Calculated properties

formula  symmetry  case  theory  remark  result  lab value
PtSi  P63/mmc, #194  -  GGA-PBE  -  volume 16.1 Å³/atom  PtSi (Pnma): volume = 14.95 Å³/atom (diffraction)
WMo2VSeO7  Cm, #8  -  PBE+D3(BJ)  -  volume 12.6 Å³/atom  -
InSbSeTe2  -  two-dimensional (2D) nanosheet  HSE  -  computed smallest direct gap 0.486 eV  -
GeSi9  I-4, #82  -  PET-OMat-S (machine-learned potential)  -  shear modulus (Hill average) 59.11 GPa; Young's modulus (Hill average) 143.8 GPa; elastic constant C11 153.7 GPa; elastic constant C12 44.83 GPa; elastic constant C13 54.65 GPa; elastic constant C33 144.4 GPa  -
HfTiGeSi3  C2, #5  -  GGA-PBE  -  lattice constant a 4.989 Å; lattice constant b 8.555 Å; lattice constant c 5.071 Å; density 6.751 g/cm³; mean distance to the nearest neighbour 2.620 Å; β of the conventional cell 119.4 °  -
InGa2Sb2As  P3m1, #156  at 6 GPa  PBE0@PBE  -  computed smallest direct gap 1.586 eV  -
4Hb-TaSe2  P63/mmc  -  DFT-LDA  -  volume 20.4 Å³/atom  volume = 21.75 Å³/atom (diffraction)
MoS2  -  two-dimensional (2D) nanosheet, +1% uniaxial strain in its plane, at right angles to a shortest lattice vector  SevenNet-l3i5 (machine-learned potential)  -  energy relative to the unstrained cell 0.828 meV/atom; uniaxial stress, positive in tension 0.910 N/m  -
TaTiW2  Pmmm, #47  -  EAM (force field)  -  volume 16.7 Å³/atom  -
InSe  Pnnm, #58  on the lattice of InS  GGA-PBE  doubtful: it relaxed to a cell whose proportions differ from the given one's by over 8%  computed band gap 1.17 eV  unstrained InSe (phase not stated): band gap = 1.3 eV (298 K, direct, bulk)
calcite-type AlBO3  R-3c, #167  +3% biaxial strain in the (0001) plane  r²SCAN  -  computed smallest direct gap 6.739 eV  -
CoPdGe2  P21, #4  -2% biaxial strain in the (001) plane  vdW-DF-cx  -  density of states within about 0.2 eV of the Fermi level 0.510 states/eV per atom  -